Computed values

crystal & symmetry & system & functional & result & experiment \\
\hline
trigonal Hf3Zr3FeBi2 & P31m, trigonal & point defect Sc_Zr, 1-in-9 replacement & DFT (r2SCAN) & lattice constant a 7.794 Å; c-axis length 3.724 Å; ⟨dNN⟩ (dopant site, 13-fold coordination) 3.298 Å; volume change per atom 0.650 % & - \\
B8 BaO & - & point defect P_O, 1-in-24 replacement & hybrid DFT (HSE06) & lattice constant a 3.826 Å; c-axis length 6.642 Å; ⟨dNN⟩ (dopant site, 6-fold coordination) 3.031 Å; volume change per atom 3.092 % & - \\
monoclinic Pb2Sn4S4TeSe & Cm, monoclinic & - & DFT (r2SCAN) & lattice constant a 6.331 Å; length of lattice vector b 18.19 Å; c-axis length 12.42 Å; calculated density 5.684 g cm⁻³; average nearest-neighbor distance ⟨dNN⟩ 2.732 Å; lattice parameter β (conventional cell) 90.09 deg & - \\
hexagonal Laves phase YbOs2 & - & - & DFT (r2SCAN) & lattice constant a 5.270 Å & a = 5.268, c = 8.69 Å (MgZn2 type (C14)) \\
RuCoAl2 & P4mm & - & DFT (r2SCAN) & lattice constant a 2.913 Å; c-axis length 17.45 Å & - \\
kyanite (Al2SiO5) & P-1, triclinic & point defect Ru_Si (site 1 of 2), 1-in-4 replacement & DFT (r2SCAN) & lattice constant a 5.593 Å; length of lattice vector b 7.215 Å; c-axis length 7.931 Å; ⟨dNN⟩ (dopant site, 4-fold coordination) 1.864 Å; volume change per atom 3.021 % & - \\
r-BN & R3m & - & r²SCAN+rVV10 & lattice constant a 2.500 Å & a = 2.504, c = 10.01 Å (r-BN) \\
tetragonal Nb2VPd9 & P4/mmm, tetragonal & - & DFT (r2SCAN) & lattice constant a 3.939 Å; c-axis length 11.75 Å & - \\
wurtzite-stannite MgCu2SiS4 & - & point defect Pd_Si, 1-in-4 replacement & hybrid DFT (HSE06) & lattice constant a 7.577 Å; length of lattice vector b 6.408 Å; c-axis length 6.251 Å; ⟨dNN⟩ (dopant site, 4-fold coordination) 2.310 Å; volume change per atom -0.059 % & - \\
A15 Mo3Al & Pm-3n & Fe substituting for Mo, 8.33% Fe & DFT (r2SCAN) & lattice constant a 4.914 Å; ⟨dNN⟩ (dopant site, 14-fold coordination) 2.843 Å; volume change per atom -1.907 % & - \\
cubic PdAsS & P2_13, cubic & - & DFT (r2SCAN) & lattice constant a 5.991 Å & a = 5.949 Å \\
cubic ZrNbAl4 & F-43m, cubic & - & DFT (r2SCAN) & lattice constant a 7.363 Å & - \\